DFT results

Q: What does PBE0@PBE give for hexagonal La2O2S in No. 164?
A: The theoretical smallest direct gap is 5.506 eV.

Task: estimate the PBE+D3 result for HgCdSeTe(11-20) surface in No. 160 (9.1 Å thick film).
Answer: theoretical smallest direct gap 1.006 eV

Q: What does HSEsol give for MgHf2O5 in No. 63?
A: The theoretical smallest direct gap is 6.291 eV.

Task: estimate the HSE06 hybrid DFT result for zinc-blende SiGe(110) surface in No. 216 (H-passivated thin film, t = 4.0 Å).
Answer: theoretical smallest direct gap 2.905 eV

Task: estimate the PBEsol+D3(BJ)+SOC result for a freestanding sheet of 2H β-GaSe (number of layers: 3).
Answer: theoretical smallest direct gap 1.223 eV
In experiments on bulk GaSe (P63/mmc), the smallest direct gap is 1.97 eV (powder, diffuse reflectance).

Task: estimate the HSEsol result for beta-Sn3N4(0001) surface (5.2 Å thick film).
Answer: theoretical smallest direct gap 1.111 eV
Experiment gives bulk Sn3N4 (Fd-3m) a band gap of 1.6 eV (powder, soft X-ray absorption and emission spectroscopy).

Q: What does HSE03 give for GeSiN2O in No. 8?
A: The theoretical smallest direct gap is 4.998 eV.

Q: What does PBE0@PBE give for Ga3PAs2(11-20) surface in No. 156 (5.9 Å thick film)?
A: The theoretical smallest direct gap is 1.929 eV.